Calculated properties

At the EAM (force field) level, Ni7Pt (P-6m2) shows a cell volume per atom of 11.1 Å^3/atom.

According to r2SCAN, SnIn2Br2I4 (C2/m) has a cell volume per atom of 39.0 Å^3/atom.

According to SevenNet-0 (machine-learned potential), Ti3Co2NiSi3 (Cm) (+1.5% biaxial strain in the (001) plane) has a cell volume per atom of 14.8 Å^3/atom.

According to PBEsol, Cs2InSbI6 (Fm-3m) has a cell volume per atom of 45.7 Å^3/atom.

According to GFN1-xTB (tight binding), Sn (R-3m) has a cell volume per atom of 20.1 Å^3/atom. Experiment gives Sn (I41/amd) a volume of 27.05 Å³/atom (diffraction).

At the PBEsol level, AgRh6Co (P4/mmm) (remark: not the ground state) shows a cell volume per atom of 13.6 Å^3/atom.

According to WC, Li3N (Pm-3m) has a cell volume per atom of 14.8 Å^3/atom. In experiments on Li3N (P6/mmm), the volume is 11.36 Å³/atom (diffraction).

According to PBEsol, Ag3FeC6N6 (P-31m) has a cell volume per atom of 17.6 Å^3/atom.

At the PBEsol level, Ga6Al2Lu (P6/mmm) shows a cell volume per atom of 17.6 Å^3/atom.

At the r2SCAN level, Ni3Ti (Pmmn) shows a cell volume per atom of 11.5 Å^3/atom. In experiments on Ni3Ti (P63/mmc), the volume is 11.67 Å³/atom (diffraction).

At the HSE06 level, Ga2BiAg3Se6 (I-4) shows a cell volume per atom of 27.4 Å^3/atom.

According to SevenNet-l3i5 (machine-learned potential), Al2GaInCu4S8 (Amm2) (-1% uniaxial strain along [100]) has a cell volume per atom of 19.4 Å^3/atom.

At the LDA level, Ti3AlC (Pm-3m) shows a cell volume per atom of 13.9 Å^3/atom.

At the rev-vdW-DF2 level, RuSe2 (P-3m1) shows a cell volume per atom of 19.4 Å^3/atom. Experiment gives RuSe2 (Pa-3) a volume of 17.42 Å³/atom (diffraction).

At the PBEsol level, RuPdGe2Si2 (R-3m) shows a cell volume per atom of 16.2 Å^3/atom.

According to PBEsol, Al4Ni3CoMn8 (P-43m) (remark: doubtful) has a cell volume per atom of 11.5 Å^3/atom.